Computed values

At the PBE+D3(BJ) level, rhombohedral Sb [#166] shows a volume of 29.8 Å³ per atom. Experimentally, Sb (R-3m) has a volume of 29.96 Å³/atom (4 K, diffraction).

According to LDA, PbBi2Nb2O9 [#139] has an electron effective mass of 0.41 electron masses.

At the PBEsol level, TiBiFe2O6 [#146] (uniaxial [1-100] strain of +1.6%) (remark: not the ground state; doubtful: the result may have an error that comes from the set-up or the analysis) shows a longest distance from Fe to its first shell of neighbours of 2.198 Å.

At the r²SCAN+rVV10 level, Sc2Bi2AsCl [#156] shows a volume of 26.3 Å³ per atom.

At the r2SCAN level, KLaSiS4 [#11] (uniaxial [100] strain of -1.5%) (remark: doubtful) shows a hole mass (harmonic mean over directions) of 0.724 m_e.

At the r²SCAN+D3(BJ) level, Se3Cl2 [P21/c] shows an electron effective mass of 0.95 electron masses.

At the PBE level, zircon (ZrSiO4) (uniaxial [110] strain of -4.5%) shows an energy relative to the unstrained cell of 10.88 meV/atom and a uniaxial stress, positive in tension of -6.665 GPa.

At the PBE level, Co2Cu2As [#3] shows a magnetic moment of 0.00 μB per atom.

According to LDA, Ga3AlN4 [Cm] (+1% biaxial strain in the (100) plane) has a hole mass (harmonic mean over directions) of 0.500 m_e, an energy relative to the unstrained cell of 3.050 meV/atom and a mean in-plane stress, positive in tension of 4.363 GPa.

According to PBE, a two-dimensional structure of Bi2Te2S has an electron affinity of 4.54 eV.

At the LDA level, CsVI3 [#194] (FM ordering) shows a largest spin moment on one atom of 3.200 μB. When CsVI3 (CsNiCl3 type, P63/mmc) is measured, the ordered moment is 1.64 μB (for V, neutron diffraction).

At the PBEsol level, ZrGe2N4 [#160] (uniaxial [0001] strain of +1.5%) shows an energy relative to the unstrained cell of 1.446 meV/atom and a uniaxial stress, positive in tension of 2.970 GPa.

At the PBE level, CoNiGeSi [#6] (uniaxial [100] strain of -2.4%) shows a volume of 12.7 Å³ per atom.

At the PET-MAD-S 1.6 (machine-learned potential) level, InGaAsBi [#25] (-1.2% (100) biaxial strain) shows an energy relative to the unstrained cell of 2.541 meV/atom and a mean in-plane stress, positive in tension of -1.095 GPa.

According to MACE-MPA-0 (machine-learned potential), LaZn3Si2 [P6/mmm] (started as P6/mmm) has a volume of 18.2 Å³ per atom.

According to PET-MAD-S 1.6 (machine-learned potential), 4H-Si [P63/mmc] has a volume of 20.2 Å³ per atom. Experiment gives Si (Fd-3m) a volume of 20.02 Å³/atom (diffraction).

At the HSEsol level, Sb2NAs [P-4m2] shows a calculated band gap of 0.00 eV.

At the PBEsol level, AuIn [Fm-3m] (remark: doubtful) shows a mean Fermi velocity of 13.72 10⁵ m/s.

According to AM05, GeS [R3m] (+1.5% biaxial strain in the (0001) plane) has an energy relative to the unstrained cell of 2.908 meV/atom and a mean in-plane stress, positive in tension of 1.651 GPa.

At the MACE-MPA-0 (machine-learned potential) level, Ru2PdNiSi2 [#187] shows a volume of 12.8 Å³ per atom.

At the PBEsol level, Cd3SeTe2 [#5] (+3% (001) biaxial strain) shows a density of states within about 0.2 eV of the Fermi level of 0.016 states/eV per atom, an energy relative to the unstrained cell of 8.638 meV/atom and a mean in-plane stress, positive in tension of 1.589 GPa.

At the LAK level, Ga4SbAs2P [#111] (+2% (001) biaxial strain) shows a calculated band gap of 0.44 eV.

According to PBE+D3, In4Ga4P5As3 [#8] (uniaxial [010] strain of -0.8%) has a calculated smallest direct gap of 0.293 eV.

At the PBEsol level, Hg2BrI [#107] (+1% (110) biaxial strain) shows a strain normal to the (110) plane of -0.517 %.